Q: What does rSCAN give for L12 ScPt3 (Pm-3m)?
A: The N(E) within ~0.2 eV of EF is 0.659 states/eV per atom and the mean magnitude of the group velocity on the Fermi surface is 4.110 10⁵ m/s.

Q: What does HSE06@PBE give for cubic Sr₄S₃O (Pm3̄m, #221)?
A: The calculated energy band gap is 3.60 eV.

Q: What does DFT (PBEsol) give for rock-salt HfN (Fm3̄m, #225) ((110) biaxial strain, ε = -2.4%)?
A: The N(E) within ~0.2 eV of EF is 0.287 states/eV per atom, the mean magnitude of the group velocity on the Fermi surface is 11.09 10⁵ m/s, the direction-averaged Drude plasma frequency is 9.428 eV, the direction-averaged ρλ is 6.433 10⁻¹⁶ Ω m², the elastic strain energy is 22.85 meV atom⁻¹ and the mean in-plane stress (negative in compression) is -14.15 GPa.
Experimentally, HfN (Fm-3m) has a plasma energy of 8.09 eV (film, 295 K, Drude-Lorentz fit to published optical spectra).

Q: What does PBE0@PBE give for rhombohedral ZrSiC₂ (R3m, #160) (at p = 10 GPa)?
A: The calculated minimum vertical band gap is 2.420 eV.

Q: What does MEAM (force field) give for bcc Li ((111) biaxial strain, ε = -1.5%)?
A: The volume is 21.5 Å³ per atom.
In the lab, unstrained Li (Im-3m) shows a volume of 21.05 Å³/atom (20 K, diffraction).

Q: What does rVV10 give for rhombohedral HfVN₂ (R3m, #160)?
A: The magnetic moment is 0.34 μ_B/atom.

Q: What does PET-OMAD-S (machine-learned potential) give for fcc Ir (Fm-3m)?
A: The Voigt–Reuss–Hill shear modulus is 260.1 GPa, the E_VRH is 637.1 GPa, the C11 is 675.4 GPa, the C12 is 240.9 GPa, the C44 is 293.4 GPa and the Poisson's ratio (Hill) is 0.225.
Experiment gives it a shear modulus of 210 GPa (fcc, 298 K, annealed), a Young's modulus of 530 GPa (fcc, approximate), a C11 of 580 GPa (fcc, 298 K), a C12 of 242 GPa (single crystal, 300 K), a C44 of 256 GPa (single crystal, 300 K) and a Poisson's ratio of 0.26 (fcc, 293 K).

Q: What does DFT-LDA give for rock-salt LaSb (Fm-3m)?
A: The volume is 33.0 Å³ per atom.
As measured, it has a volume of 34.17 Å³/atom (diffraction).

Task: estimate the SevenNet-l3i5 (machine-learned potential) result for SbAuPdSn (P3m1) (remark: without LO-TO splitting).
Answer: highest phonon wavenumber at q = 0 (without LO–TO splitting) 150 cm^-1

Task: estimate the DFT (PBEsol) result for TiWAlC (P63mc) (on the lattice of TiWRuC).
Answer: electrical resistivity at 300 K 19.8 micro-ohm cm

Q: What does PW91 give for bromellite (BeO) (at p = 12 GPa)?
A: The hole effective mass mh* harmonically averaged over directions is 1.052 m_0.

Q: What does PET-OMat-S (machine-learned potential) give for zinc-blende GaAs ((111) biaxial strain, ε = -1.5%)?
A: The elastic strain energy is 4.619 meV atom⁻¹ and the mean in-plane stress (negative in compression) is -2.175 GPa.

Q: What does PET-OMAD-S (machine-learned potential) give for YLu3Ni4Sb4 (P-43m)?
A: The volume is 20.1 Å³ per atom.

Task: estimate the MACE-MPA-0 (machine-learned potential) result for NiRhAl (P3m1).
Answer: volume 13.0 Å³ per atom

Task: estimate the GW (G0W0@PBE) result for rock-salt CaSe (Fm-3m) (at 4 GPa).
Answer: calculated minimum vertical band gap 4.454 eV
When CaSe (NaCl structure, Fm-3m) at ambient pressure is measured, the smallest direct gap is 4.9 eV (2 K, at X).

Task: estimate the DFT (PBEsol) result for zinc-blende CdS (F-43m).
Answer: bulk modulus B0 61 GPa
In the lab, CdS (P63mc) shows a bulk modulus of 64.3 GPa.

Q: What does GFN1-xTB (tight binding) give for beta-SiC (-1% [110] uniaxial strain)?
A: The hole effective mass mh* harmonically averaged over directions is 0.726 m_0, the elastic strain energy is 1.244 meV atom⁻¹ and the axial stress under uniaxial loading (tensile positive) is -3.564 GPa.
As measured, unstrained SiC (3C, F-43m) has a hole mass of 0.45 m_e.

Q: What does DFT (PBEsol) give for NbTiCN (P3m1) (on the lattice of NbWCN) (remark: doubtful)?
A: The phonon-limited in-plane resistivity ρab at 300 K is 71.65 micro-ohm cm, the phonon-induced electrical resistivity in the c direction at 300 K is 155.5 micro-ohm cm, the dimensionless electron–phonon coupling λel-ph is 1.123 and the electronic mean free path at T = 300 K is 1.318 nm.

Task: estimate the DFT (PBEsol) result for defect chalcopyrite CdGa₂S₄ (at p = 1.5 GPa).
Answer: C13 41.55 GPa, C33 65.34 GPa, C44 36.70 GPa, Poisson's ratio (Hill) 0.287, longitudinal wave velocity of the polycrystalline aggregate 4.342 km s⁻¹ and polycrystalline shear wave velocity 2.373 km s⁻¹

Q: What does revPBE+D3(BJ) give for Mg2SiO4 (Fd-3m) (+2.4% uniaxial strain along [001])?
A: The calculated energy band gap is 5.01 eV.
Experimentally, unstrained Mg2SiO4 (forsterite, Pnma) has an optical gap of 7.5 eV (single crystal, onset of absorption, possibly excitonic, band gap may be higher, optical transmission).

Q: What does HSE06@PBE give for bulk Janus 2H-MoSSe ((0001) biaxial strain, ε = -1%)?
A: The calculated minimum vertical band gap is 2.170 eV.

Task: estimate the DFT (PBEsol) result for cubic AgCuIn (F4̄3m, #216).
Answer: C44 14.47 GPa, direction-averaged Drude plasma frequency 8.786 eV, direction-averaged ρλ 7.809 10⁻¹⁶ Ω m², Poisson's ratio (Hill) 0.420, longitudinal wave velocity of the polycrystalline aggregate 3.545 km s⁻¹ and polycrystalline shear wave velocity 1.315 km s⁻¹

Task: estimate the DFT (PBEsol) result for cubic Mg₈Sn₃Si (Pm3̄m, #221).
Answer: Voigt–Reuss–Hill shear modulus 29.24 GPa, E_VRH 72.48 GPa, highest phonon frequency at q = 0 for the cell used in the calculation 294.5 cm^-1, ΔE_mix vs. Fm3̄m Mg₂Si and Fm3̄m Mg₂Sn 12.89 meV atom⁻¹, Poisson's ratio (Hill) 0.239 and longitudinal wave velocity of the polycrystalline aggregate 5.095 km s⁻¹

Q: What does PET-MAD-S 1.6 (machine-learned potential) give for half-Heusler LiZnN (remark: without LO-TO splitting)?
A: The highest phonon wavenumber at q = 0 (without LO–TO splitting) is 481 cm^-1.

Q: What does PET-OMat-S (machine-learned potential) give for rhombohedral ZnSiN₂ (R3̄m, #166) ((112̄0) biaxial strain, ε = -2%)?
A: The volume is 8.5 Å³ per atom.

Q: What does DFT-LDA give for tetragonal IrPtAg₂ (P4/mmm, #123)?
A: The N(E) within ~0.2 eV of EF is 1.191 states/eV per atom, the mean magnitude of the group velocity on the Fermi surface is 3.640 10⁵ m/s and the highest spin magnetic moment among all atomic sites is 0.001 μ_B.

Q: What does PW91 give for trigonal CaZn₂Sb₂ (P3̄m1, #164)?
A: The N(E) within ~0.2 eV of EF is 0.038 states/eV per atom.

Q: What does DFT (PBEsol) give for hexagonal close-packed Zr (at p = 6 GPa) (remark: without LO-TO splitting)?
A: The highest phonon wavenumber at q = 0 (without LO–TO splitting) is 188 cm^-1.

Q: What does DFT (PBEsol) give for L12 NbIr₃?
A: The bulk modulus B0 is 349 GPa.

Task: estimate the GW (G0W0@PBE) result for tetragonal B₂NP (P4̄m2, #115) ((001) biaxial strain, ε = -1.5%).
Answer: calculated minimum vertical band gap 2.144 eV

Task: estimate the DFT (PBEsol) result for trigonal TiSi₃C₄ (P3m1, #156).
Answer: C13 83.89 GPa, C33 450.2 GPa, C44 38.39 GPa, Poisson's ratio (Hill) 0.306, longitudinal wave velocity of the polycrystalline aggregate 9.768 km s⁻¹ and polycrystalline shear wave velocity 5.167 km s⁻¹

Task: estimate the DFT (PBEsol) result for trigonal MoIr (P3̄m1, #164).
Answer: product of resistivity and electron mean free path in the ab plane 5.939 10⁻¹⁶ Ω m² and (ρλ)_c 10.76 10⁻¹⁶ Ω m²